PBEsol gives AuScO$_2$ (P6$_3$/mmc, hexagonal) (+3% biaxial strain in the (0001) plane) (remark: doubtful) an electron effective mass m* of 0.57 mₑ. Measurements on MgTe (P63mc) find a volume of 33.00 Å³/atom (diffraction). PBE+D3 gives NaCl-type MgTe a mean atomic volume of 26.3 A^3/atom. rev-vdW-DF2 predicts that BiGa$_3$Se$_2$Te$_4$ (R3m, rhombohedral) has a mass per unit volume of 6.724 g/cc, a mean nearest-neighbour distance of 2.810 angstrom, a unit cell dimension a of 4.051 angstrom, a lattice constant c of 56.64 angstrom and an avg. NN distance at the Ga site (6 neighbors) of 2.824 angstrom. PBE predicts that ordered In$_{0.875}$Al$_{0.125}$P (P$\bar{4}$2m, tetragonal) has a directional harmonic mean hole mass ⟨1/m$_h$*⟩⁻¹ of 0.147 mₑ. LDA gives Pb3SeO6 (P21/m) (on the lattice of Pb3SO6) a theoretical band gap of 1.90 eV. PBE predicts that MoAlN$_2$ (P3m1, trigonal) has a mass per unit volume of 5.529 g/cc, a mean nearest-neighbour distance of 1.921 angstrom, a unit cell dimension a of 3.018 angstrom, a lattice constant c of 5.747 angstrom and an avg. NN distance at the Mo site (4 neighbors) of 2.079 angstrom. LDA gives Sb$_2$AlAs$_3$ (I$\bar{4}$m2, tetragonal) (remark: without LO-TO splitting) a top zone-centre optical mode of 348 cm⁻¹. PBE predicts that BiSb$_3$Se$_2$Te$_4$ (Pm, monoclinic) (remark: doubtful: it includes the strain energy of another functional's geometry) has an E$_{form}$ of -0.20 eV/atom. PET-OMat-S (machine-learned potential) gives TiSn (P$\bar{3}$m1, trigonal) a mean atomic volume of 24.5 A^3/atom. PBE predicts that WRe (Pm$\bar{3}$m, cubic) (at 16 GPa) has a mean atomic volume of 14.9 A^3/atom. PBE gives ordered Cd$_{0.25}$Zn$_{0.75}$S$_{0.5}$Te$_{0.5}$ (P$\bar{4}$m2, tetragonal) (+1.6% biaxial strain in the (001) plane, other dimensions held) a theoretical minimum direct band gap of 0.709 eV. PET-OMAD-S (machine-learned potential) predicts that ordered PtGe$_{0.25}$Si$_{0.75}$ (Pm, monoclinic) (+2% uniaxial strain along [100], other dimensions held) has an energy relative to the unstrained structure of 4.256 meV/atom and a uniaxial stress (+ tensile, − compressive) of 4.396 GPa. MACE-MPA-0 (machine-learned potential) predicts that Rh2O3(II)-type In$_2$O$_3$ (+1% biaxial strain in the (001) plane) has an energy relative to the unstrained structure of 2.100 meV/atom and an avg. in-plane stress (+ = tension) of 2.593 GPa. PBEsol predicts that Ru$_3$Ir$_2$Co (P$\bar{3}$m1, trigonal) (-0.75% uniaxial strain along [0001]) has a mean atomic volume of 13.1 A^3/atom. PET-MAD-S 1.6 (machine-learned potential) gives ordered Na$_{0.75}$Li$_{0.25}$NbO$_3$ (C2, monoclinic) (+1.5% biaxial strain in the (001) plane) an energy relative to the unstrained structure of 4.575 meV/atom and an avg. in-plane stress (+ = tension) of 3.616 GPa. PBE gives FeZn$_3$C$_4$ (Immm, orthorhombic) (at 8 GPa) a near-Fermi-level density of states (DOS, window half-width ≈ 0.2 eV) of 0.303 states/eV per atom. PBEsol gives Hf$_2$WTi$_2$C$_5$ (R3m, rhombohedral) (+1.5% uniaxial strain along [1-100]) a near-Fermi-level density of states (DOS, window half-width ≈ 0.2 eV) of 0.241 states/eV per atom, an energy relative to the unstrained structure of 3.533 meV/atom and a uniaxial stress (+ tensile, − compressive) of 7.021 GPa. PET-OMat-S (machine-learned potential) predicts that ordered Mg$_{0.25}$Zn$_{0.75}$O (Cc, monoclinic) (-3% biaxial strain in the (001) plane, other dimensions held) has an energy relative to the unstrained structure of 20.14 meV/atom and an avg. in-plane stress (+ = tension) of -9.179 GPa. PET-MAD-S 1.6 (machine-learned potential) gives CdCuAl2 (P-3m1) a modulus of rigidity (Hill average) of 29.01 GPa, an E$_{Hill}$ of 76.60 GPa, an elastic constant C$_{11}$ of 135.9 GPa, an elastic constant C$_{12}$ of 35.62 GPa, an elastic constant C$_{13}$ of 40.40 GPa and an elastic constant C$_{33}$ of 134.9 GPa. PBE+SOC gives LiGa$_2$ (Fm$\bar{3}$m, cubic) a near-Fermi-level density of states (DOS, window half-width ≈ 0.2 eV) of 0.392 states/eV per atom and an average v$_F$ of 11.54 10⁵ m/s. CHGNet 0.3.0 (machine-learned potential) gives anti-Ruddlesden-Popper Ca$_4$Sb$_2$O (I4/mmm, tetragonal) (+1.6% biaxial strain in the (001) plane, other dimensions held) an energy relative to the unstrained structure of 3.145 meV/atom and an avg. in-plane stress (+ = tension) of 1.395 GPa. In the lab, BiAlO3 (perovskite, R3c) shows a density of 8.201 g/cm³ (from unit-cell volume). PBEsol gives BiAlO$_3$ (R3m, rhombohedral) a mass per unit volume of 8.419 g/cc, a mean nearest-neighbour distance of 1.946 angstrom, a unit cell dimension a of 5.370 angstrom, a lattice constant c of 6.728 angstrom and an avg. NN distance at the Al site (6 neighbors) of 1.921 angstrom. r2SCAN predicts that VSeTe (P$\bar{6}$m2, hexagonal) (P-6m2 order with 30% unlike pairs) has a magnetization M of 0.34 μ_B/atom. PBE gives TlTaO4 (Cmc21) (+1.6% biaxial strain in the (001) plane) an energy relative to the unstrained structure of 5.416 meV/atom and an avg. in-plane stress (+ = tension) of 3.949 GPa.